ordered Ta0.5Nb0.5 [Pm-3m, no. 221], (110)-oriented surface, t_film = 7.0 Å by RPBE -> electron work function 4.74 eV
ordered In0.5Ga0.5S0.5Se0.5 [P3m1, no. 156], ultrathin sheet, thickness of 2 layers by LDA (remark: doubtful) -> electron affinity χ 5.21 eV
Si4C [R3m], (11-20) surface, 5.2 Å film by r²SCAN -> computed VBM–CBM gap 0.00 eV [measured: Si0.8C0.2 (alloy, amorphous): band gap = 2.0 eV (film, plasma-deposited from SiH4 and C2H4)]
PdNi4 [C2/m, no. 12], (100)-oriented surface, t_film = 7.2 Å by PBEsol -> electron work function 4.93 eV
SnGe4SiN8 [C2/m], neutral N vacancy (next to 3 Ge and 1 Sn), 28-atom cell, from the pure elements by PBE -> defect formation enthalpy ΔH_f 1.62 eV
InGa3Al2N6 [P3m1, no. 156], neutral nitrogen interstitial, relative to the pure elements, supercell of 36 atoms by PBE -> defect formation enthalpy ΔH_f 3.86 eV
CdFeO2 [R-3m, no. 166] by r²SCAN -> density of states N(E) averaged over approximately E_F ± 0.4 eV 0.539 states/eV per atom, spin polarization P close to the Fermi level -92.09 %, maximum site-projected spin moment 3.743 Bohr magnetons
PtCuAl4 [I422, no. 97], cadmium on the aluminum site, 1 out of 16 by PBE -> a 6.171 Å, c-axis lattice parameter 5.016 Å, mean distance between the dopant and its 15 nearest neighbours 3.063 Å, atomic volume change ΔΩ/Ω_0 1.605 %
SnPt2Se6 [C2/m, no. 12], ultrathin sheet, 1-layer slab by rev-vdW-DF2 -> electron affinity χ 4.51 eV
SnGe2N4 [P21/m, no. 11], (010)-oriented surface, t_film = 8.0 Å by PBEsol+D3(BJ) (remark: doubtful: it includes the strain energy of another functional's geometry) -> E_surf 2.14 J m⁻²
CdSnO3 (cadmium metastannate) [C2/m, no. 12], (001)-oriented surface, t_film = 21.1 Å by PBE -> ionization energy 6.91 eV
YScAlN3 [Pmmm, no. 47] by HSE06 -> computed VBM–CBM gap 1.59 eV
orthorhombic antimony(III) selenide, ultrathin sheet, 1-layer slab by PBEsol+D3 -> CBM effective mass 0.13 m₀
SiC (silicon carbide) [P3m1, no. 156], nitrogen on the carbon site (site 4 of 5), 1 out of 20 by rSCAN (remark: doubtful) -> net spin magnetic moment per cell 0.125 Bohr magnetons, maximum site-projected spin moment 0.006 Bohr magnetons
BaPbTi2O6 [I4mm, no. 107] by PBE -> average ε_∞ 5.652, orientationally averaged refractive index in the long-wavelength limit 2.377, n_e − n_o -0.132
ordered In0.8Al0.2P0.6Sb0.4 [R3m, no. 160], (010)-oriented surface, t_film = 8.6 Å by PBE -> electron affinity χ 3.77 eV
GaSb (gallium antimonide), (110)-oriented film, approximately 11 Å thick, with Bi on the outermost Sb sites by PBE -> electron affinity χ 3.79 eV
TiMoC2 [R-3m, no. 166], (10-10)-oriented surface, t_film = 4.4 Å by PBE -> electron work function 4.33 eV
HfSn2S6, ultrathin sheet by AM05 -> computed VBM–CBM gap 0.84 eV
Pt3NiGeSi3 [Pm, no. 6], neutral silicon-on-germanium antisite, 32-atom supercell by vdW-DF-cx -> density of states N(E) averaged over approximately E_F ± 0.4 eV 0.294 states/eV per atom
RbLaCl4 [R-3m, no. 166], (11-20)-oriented surface, t_film = 10.2 Å by PBE -> computed VBM–CBM gap 3.92 eV
PbSnO2 [Pmma, no. 51], ultrathin sheet, 1-layer slab by r2SCAN+rVV10 -> computed lowest direct band-gap energy E_dir 3.074 eV
CrVP2 [Imm2], (010) surface, 4.7 Å film by PBE (remark: doubtful) -> E_surf 2.59 J m⁻²
Cd4Hg2SSe5 [P3m1], P substituting for Se (site 5 of 5), 1 in 15 by r²SCAN -> a 4.309 Å, c-axis lattice parameter 21.18 Å, mean distance between the dopant and its 4 nearest neighbours 2.494 Å, atomic volume change ΔΩ/Ω_0 -0.759 %
Ce3ZrO8 [Pm-3m, no. 221] by PBE -> enthalpy of formation -3.42 eV atom⁻¹
TiSnS4 [Imma], (110) surface, 7.5 Å film by RPBE -> ionization energy 5.99 eV
ordered Mg0.5Cd0.5SnO3 [R3, no. 146], indium on the tin site (site 1 of 2), 1 out of 8 by PBEsol -> computed largest gap near E_F 1.643 eV, computed ε(lowest unoccupied) − ε(highest occupied) 0.000 eV
ordered Sb2Se1.5Te1.5 [C2/m, no. 12] by PBE -> V/N 31.9 A^3/atom
CuTaS3 [Pnma, no. 62], (001)-oriented surface, t_film = 11.7 Å by SevenNet-0 (machine-learned potential) -> E_surf 0.17 J m⁻²
Th [Fm-3m] by r2SCAN+SOC -> V/N 32.3 A^3/atom [measured: volume = 32.86 Å³/atom (diffraction)]
MnCoSi [Pnma, no. 62], (001)-oriented surface, t_film = 6.8 Å by PBE -> computed VBM–CBM gap 0.00 eV
WMoN [I-4m2, no. 119], (100)-oriented surface, t_film = 6.3 Å by r²SCAN -> E_surf 2.08 J m⁻²